Computed values

At the LDA level, ZnO in the flat-layer P6_3/mmc-type hexagonal structure (planarity imposed), 8.33% of cation sites occupied by Cd (cell and ions relaxed to zero stress, single Zn44Cd4O48 SQS cell) (remark: not checked against measurements) shows a cell parameter a of 3.403 Å and a cell parameter c of 4.456 Å. According to r2SCAN+rVV10, h-BN-like GaN with 18.8% Zr and 6.25% compensating vacancies on the cation sublattice, constrained to be planar (cell and ions relaxed to zero stress, single Ga36Zr9N48 SQS cell) (remark: not checked against measurements) has a cell parameter a of 3.375 Å and a cell parameter c of 4.736 Å. According to r²SCAN, wurtzite Al0.67Sc0.33N with Ca on 2.08% of the cation sites and Si on 2.08% of the cation sites (stress-free, one quasi-random Al30Sc16SiCaN48 cell) (remark: not checked against measurements) has a cell parameter a of 3.273 Å and a cell parameter c of 5.024 Å. At the r²SCAN level, wurtzite GaN with Sc on 50% of the cation sites ((0001) film at +1% biaxial strain, one quasi-random Ga24Sc24N48 cell) (remark: not checked against measurements) shows a cell parameter a of 3.417 Å and a cell parameter c of 5.048 Å. According to r2SCAN+rVV10, anatase TiO2 with 1 Mg for Ti and 2 F for O in 16 formula units (lowest arrangement found, stress-free, space group C2, the ideal anatase cell's axes a ≤ b) (remark: not checked against measurements) has a lattice parameter along the a axis of 3.782 Å, a lattice constant b of 3.782 Å, a unit-cell edge length c of 9.544 Å and a V/f.u. of 34.13 Å3. At the GGA-PBEsol level, BaTiO3 perovskite (P4mm phase, (001) film, biaxial strain of -2%, a ≤ b in pseudocubic notation) (remark: not checked against measurements) shows a lattice parameter along the a axis of 3.910 Å, a lattice constant b of 3.910 Å, a unit-cell edge length c of 4.114 Å, a V/f.u. of 62.91 Å3 and a mean octahedron–anion–octahedron bond angle of 173.3 degrees. According to r²SCAN, cubic (zinc blende) Al0.75Sc0.25N with 6.25 cation% substitutional Zn and compensating N vacancies (2.08% of N sites) (cell and ions relaxed to zero stress, single Al33Sc12Zn3N47 SQS cell) (remark: not checked against measurements) has a cell parameter a of 4.505 Å. At the LDA level, wurtzite Al0.83Sc0.17N with Gd on 4.17% of the cation sites (stress-free, one quasi-random Al38Sc8Gd2N48 cell) (remark: not checked against measurements) shows a cell parameter a of 3.191 Å and a cell parameter c of 4.993 Å. According to r²SCAN, wurtzite-structure AlN with 8.33% of its cation sites occupied by Lu ((0001) film, +1% biaxial strain, one Al44Lu4N48 SQS) (remark: not checked against measurements) has a cell parameter a of 3.192 Å and a cell parameter c of 4.982 Å. Experimentally, CRe2 (P63/mmc) has a = 2.842, c = 9.858 Å (powder XRD). According to GGA-PBEsol, CRe2 in P6_3/mmc has a unit-cell edge length a of 2.8346 Å and a cell parameter along the c axis of 9.8245 Å. At the GGA-PBEsol level, InNi2Sc in Fm-3m shows a unit-cell edge length a of 6.184 Å. At the r2SCAN+rVV10 level, the (10-10)-oriented 180° domain wall in Zn0.833Be0.167O with the wurtzite structure (IDB* zigzag inversion boundary, a single random decoration of 216 lattice sites) shows a unit-cell parameter a in the single-domain state of 3.129 Å and a c (single domain) of 5.063 Å. According to GGA-PBEsol, anatase TiO2:In (4 In replacing Ti, 2 O vacancies, 8-formula-unit cell) (most stable configuration found, cell and ions fully relaxed, C2/m symmetry, ideal anatase axes (a ≤ b)) (remark: not checked against measurements; the anatase cell is partly reconstructed) has a lattice parameter along the a axis of 3.603 Å, a lattice constant b of 4.011 Å, a unit-cell edge length c of 10.715 Å, a V/f.u. of 37.54 Å3 and a largest cell-angle deviation Δθ_max from 90° of 13.6 degrees. At the HSE level, wurtzite GaN with Sc on 50% of the cation sites (stress-free, one quasi-random Ga24Sc24N48 cell) shows a cell parameter a of 3.379 Å and a cell parameter c of 5.139 Å. At the r2SCAN+rVV10 level, wurtzite-structure Al0.67Sc0.33N with 16.7% of its cation sites occupied by B (cell and ions relaxed to zero stress, single Al24Sc16B8N48 SQS cell) (remark: not checked against measurements) shows a cell parameter a of 3.218 Å and a cell parameter c of 4.843 Å. According to LDA, vacancy-compensated La-doped Pca2₁ Hf0.75Zr0.25O2, La on 6.25% of cation sites and vacancies on 1.56% of O sites (cell and ions relaxed to zero stress, single Hf23Zr7La2O63 SQS cell) (remark: not checked against measurements) has a cell parameter a of 5.218 Å, a b of 5.012 Å and a cell parameter c of 5.050 Å. According to GGA-PBEsol, layered hexagonal (held flat) GaN with Y on 50% of the cation sites (stress-free, one quasi-random Ga24Y24N48 cell) (remark: not checked against measurements) has a cell parameter a of 3.662 Å and a cell parameter c of 4.802 Å. At the GGA-PBEsol level, polar orthorhombic (Pca21) Hf0.5Zr0.5O2 with Er on 18.8% of the cation sites and compensating vacancies on 4.69% of the O sites (stress-free, one quasi-random Hf13Zr13Er6O61 cell) (remark: not checked against measurements; the polar phase is strongly distorted; a more distorted form of the stress-free polar phase is lower) shows a cell parameter a of 5.227 Å, a b of 5.110 Å and a cell parameter c of 5.114 Å. At the GGA-PBEsol level, polar orthorhombic (Pca21) ZrO2 with La on 12.5% of the cation sites, Ge on 6.25% of the cation sites and compensating vacancies on 3.12% of the O sites (stress-free, one quasi-random Zr26La4Ge2O62 cell) (remark: not checked against measurements; the polar phase is strongly distorted; a more distorted form of the stress-free polar phase is lower) shows a cell parameter a of 5.300 Å, a b of 5.133 Å and a cell parameter c of 5.149 Å. At the HSE level, wurtzite-structure AlN with an overall cation-site B fraction of 8.33% and the dopants placed only in every other basal plane (Al44B4N48 supercell, zero stress) (remark: not checked against measurements) shows a cell parameter a of 3.062 Å and a cell parameter c of 4.898 Å. At the r2SCAN+rVV10 level, cubic (B1) Al0.67Sc0.33N with 8.33% cation-site Ca and 8.33% anion-site O substitution (cell and ions relaxed to zero stress, single Al28Sc16Ca4N44O4 SQS cell) (remark: not checked against measurements) shows a cell parameter a of 4.289 Å. When KNa2 (P63/mmc) is measured, a = 7.48, c = 12.27 Å (MgZn2 type (C14)). At the r²SCAN level, KNa2 in P63/mmc (remark: a lower, magnetic state may exist) shows a unit-cell edge length a of 7.480 Å and a cell parameter along the c axis of 12.224 Å. At the r2SCAN+rVV10 level, vacancy-compensated Pb-doped Pca2₁ ZrO2, Pb on 6.25% of cation sites and vacancies on 3.12% of O sites (cell and ions relaxed to zero stress, single Zr30Pb2O62 SQS cell) (remark: not checked against measurements) shows a cell parameter a of 5.302 Å, a b of 5.050 Å and a cell parameter c of 5.119 Å. In the lab, MoPt (Pmma) shows a = 4.475, b = 2.729, c = 4.914 Å (on the paper's own axes). According to r²SCAN, B19 MoPt (cell setting with b < a < c) has a unit-cell edge length a of 4.476 Å, a lattice constant b of 2.730 Å and a cell parameter along the c axis of 4.952 Å. According to LDA, wurtzite ZnO with 25% Li and 25% B on the cation sublattice (cell and ions relaxed to zero stress, single Zn24Li12B12O48 SQS cell) (remark: not checked against measurements) has a cell parameter a of 3.027 Å and a cell parameter c of 4.877 Å. According to GGA-PBEsol, zinc blende AlN (variable-cell relaxation to zero stress) has a cell parameter a of 4.377 Å. According to LDA, orthorhombic Pca2₁ ZrO2 (-3% biaxial strain in the (101) plane of the film) (remark: not checked against measurements) has a cell parameter a of 5.218 Å, a b of 4.866 Å and a cell parameter c of 5.020 Å. According to LDA, Hf-doped anatase TiO2 (1 Hf replacing Ti per 16 f.u.) (fully optimized at 0 GPa, space group P-4m2, anatase prototype axes, a ≤ b) (remark: not checked against measurements) has a lattice parameter along the a axis of 3.755 Å, a lattice constant b of 3.755 Å, a unit-cell edge length c of 9.539 Å and a V/f.u. of 33.63 Å3. In experiments on B4Ta3 (Immm), a = 3.133 Å (on the paper's own axes). At the r²SCAN level, B4Ta3 in Immm (lattice parameters a < b < c) shows a unit-cell edge length a of 3.133 Å, a lattice constant b of 3.285 Å and a cell parameter along the c axis of 14.004 Å. According to LDA, SrSnO3 perovskite ((110) film, -2% biaxial epitaxial strain, Pnma, a_pc ≤ b_pc) (remark: not checked against measurements) has a lattice parameter along the a axis of 4.005 Å, a lattice constant b of 4.005 Å, a unit-cell edge length c of 3.926 Å, a V/f.u. of 62.93 Å3, a mean octahedron–anion–octahedron bond angle of 154.8 degrees and a largest cell-angle deviation Δθ_max from 90° of 2.3 degrees. At the HSE level, polar orthorhombic (Pca21) HfO2 with In on 6.25% of the cation sites and Nb on 6.25% of the cation sites (stress-free, one quasi-random Hf28In2Nb2O64 cell) (remark: not checked against measurements) shows a cell parameter a of 5.250 Å, a b of 5.027 Å and a cell parameter c of 5.062 Å. According to GGA-PBEsol, vacancy-compensated In-doped Pca2₁ ZrO2, In on 6.25% of cation sites and vacancies on 1.56% of O sites ((111) film, -2% biaxial strain, one Zr30In2O63 SQS) (remark: not checked against measurements) has a cell parameter a of 5.219 Å, a b of 5.026 Å and a cell parameter c of 5.060 Å.